Simulation summary

rhombohedral indium gallium zinc oxide (R3m), under biaxial strain of +2% in the (0001) plane by HSEsol => calculated smallest direct gap 2.850 eV; vs observed: unstrained InGaZnO4 (R-3m): band gap = 3.27 eV (powder, optical gap)
orthorhombic GaAl2N3 (C222), 2.5 GPa by LAK => calculated smallest direct gap 4.366 eV; vs observed: GaAl2N3 (alloy, P63mc): band gap = 4.87 eV (film, optical transmittance and reflectance)
cubic NaPb2O6I (Fm-3m) by PBEsol => calculated smallest direct gap 2.586 eV
NaNbO3 (R3c) by HSE06@PBE => calculated smallest direct gap 4.784 eV; vs observed: NaNbO3 (Pbcm): smallest direct gap = 4.45 eV (295 K, spectroscopic ellipsometry)
Cs2Sn2Cl3Br3 (P4mm), +1.6% biaxial strain in the (110) plane, other dimensions held by HSE06@PBE => calculated smallest direct gap 1.366 eV; vs observed: unstrained CsSnCl1.5Br1.5 (alloy, Pm-3m): band gap = 2.26 eV (diffuse reflectance)
zinc-blende AlP (F-43m) by HSE06 => calculated smallest direct gap 4.042 eV; vs observed: smallest direct gap = 3.6 eV (298 K, at zone centre)
CsNaNb2O6 (P4/mmm) by r2SCAN0 => calculated smallest direct gap 3.628 eV
rhombohedral BiPSeTe2 (R3m) by optB88-vdW => calculated smallest direct gap 0.177 eV